formula, symmetry, method, remark, result, experiment
TcTe2O6, P4bm, DFT-HSE06, -, calculated direct band gap 2.78 eV, -
InZnPTe, P3m1, DFT-HSE06, -, calculated direct band gap 1.29 eV, -
wurtzite beryllium oxide, -, DFT-HSE06, -, calculated direct band gap 9.62 eV, band gap 10.4 eV
PmBr3, R-3, r2SCAN+rVV10, 4f levels left out, calculated direct band gap 4.36 eV, -
Li6O4, C2, DFT-r2SCAN, -, calculated direct band gap 4.10 eV, -
lutetium scandium nitride (Lu2Sc7N9), R-3, DFT-HSE06, -, calculated direct band gap 1.86 eV; calculated density 6.19 g/cm3; ΔE vs. competing phases 22 meV atom⁻¹, -
stishovite (silica), P42/mnm, DFT-HSE06, -, calculated direct band gap 7.66 eV, "optical gap 8.75 eV (single crystal, 290 K, optical absorption threshold)"
intermetallic Cs2Au2HgBi2, C2/m, DFT-HSE06, -, calculated direct band gap 2.06 eV; calculated band gap including spin-orbit coupling 1.51 eV, -